DFT results

Calculations on the V-Fe compound VFe$_{3}$ [Fm$\bar{3}$m] with r2SCAN yield a B$_{0}$ of 154 GPa.
With r2SCAN, we obtain for NaSi$_{2}$As$_{3}$ [Cc] a B$_{0}$ of 50 GPa.
Calculations on the nickel tin oxide NiSnO$_{3}$ [R$\bar{3}$] with r²SCAN+U yield a B$_{0}$ of 183 GPa.
As measured, GeS (alpha-SnS type, Pnma) has a bulk modulus of 40.7 GPa. Calculations on GeS [R$\bar{3}$m] with r²SCAN+rVV10 yield a B$_{0}$ of 36 GPa.
With r²SCAN+D4, we obtain for the copper gallium aluminum fluoride CuGaAlF$_{7}$ [P$\bar{1}$] a B$_{0}$ of 33 GPa.
With r2SCAN, we obtain for the barium cerium oxide Ba$_{2}$CeO$_{4}$ [P$\bar{6}$2m] a B$_{0}$ of 93 GPa.
Calculations on the barium magnesium zinc sulfide BaMgZnS$_{3}$ [Pmn2$_{1}$] with r2SCAN yield a B$_{0}$ of 49 GPa.
Calculations on the radium technetium oxide RaTcO$_{3}$ [Pm$\bar{3}$m] with r2SCAN yield a B$_{0}$ of 176 GPa.
Calculations on SrSbO$_{3}$ [P2$_{1}$/c] with r2SCAN yield a B$_{0}$ of 139 GPa.
Calculations on β-NiB$_{4}$O$_{7}$ with r²SCAN+U yield a B$_{0}$ of 236 GPa.
Calculations on Ga4BiSb3 [Pmn21] with r2SCAN yield a B$_{0}$ of 50 GPa.
With r²SCAN+U, we obtain for Cu2MnTi2O8 [C2/m] a B$_{0}$ of 149 GPa.
With r²SCAN+rVV10, we obtain for Y2MgZrS6 [P21/c] a B$_{0}$ of 79 GPa.
Calculations on GaBeAsTe [P3m1] with r²SCAN+rVV10 yield a B$_{0}$ of 67 GPa.
With r2SCAN, we obtain for LiLaInNbN4 [I-4] a B$_{0}$ of 84 GPa.
Calculations on Zr$_{2}$CN [C2/m] with r2SCAN yield a B$_{0}$ of 247 GPa.
Calculations on B4O3N2 [Cm] with r²SCAN+rVV10 yield a B$_{0}$ of 93 GPa.
With r²SCAN+rVV10, we obtain for InAsS [Pnma] a B$_{0}$ of 34 GPa.
Calculations on Hf$_{4}$Cr$_{3}$Ag$_{2}$Si$_{3}$O$_{24}$ [Pnc2] with r2SCAN yield a B$_{0}$ of 67 GPa.
With r²SCAN+D4, we obtain for PtTe [P-3m1] a B$_{0}$ of 58 GPa.
With r2SCAN, we obtain for the cobalt phosphide Co$_{2}$P [Fm$\bar{3}$m] a B$_{0}$ of 244 GPa.
Calculations on the mercury cadmium oxide HgCdO$_{2}$ [C2/m] with r²SCAN+rVV10 yield a B$_{0}$ of 69 GPa.
With r2SCAN, we obtain for the zirconium tungsten nitride ZrW$_{2}$N$_{4}$ [P$\bar{3}$m1] a B$_{0}$ of 102 GPa.
With r2SCAN, we obtain for Ba4SrGe2N6 [Cc] a B$_{0}$ of 71 GPa.
As measured, BPO4 (I-4) has a bulk modulus of 56 GPa (powder, high-pressure X-ray diffraction). Calculations on cristobalite-type BPO$_{4}$ [I$\bar{4}$] with r²SCAN+rVV10 yield a B$_{0}$ of 67 GPa.
Calculations on the sodium tin oxide Na$_{4}$SnO$_{4}$ [P$\bar{1}$] with r2SCAN yield a B$_{0}$ of 54 GPa.
With r²SCAN+rVV10, we obtain for Te$_{7}$S$_{2}$ [C2] a B$_{0}$ of 23 GPa.
With r2SCAN, we obtain for Ca2MgAl3Si3P [Pm] a B$_{0}$ of 64 GPa.
Calculations on Ra$_{7}$ThB$_{6}$O$_{18}$ [R$\bar{3}$] with r2SCAN yield a B$_{0}$ of 43 GPa.
Calculations on the potassium copper zinc antimonide K$_{2}$CuZnSb$_{2}$ [P$\bar{6}$m2] with r²SCAN+rVV10 yield a B$_{0}$ of 32 GPa.
Calculations on WMoS4 [P-3m1] with r²SCAN+rVV10 yield a B$_{0}$ of 57 GPa.
As measured, Al2CaSi2O8 (anorthite P-1) has a bulk modulus of 81 GPa (single crystal, isothermal, K' fixed at 4, Al-Si order parameter 0.82, single-crystal X-ray diffraction). With r2SCAN, we obtain for Al$_{2}$CaSi$_{2}$O$_{8}$ [P$\bar{3}$c1] a B$_{0}$ of 105 GPa.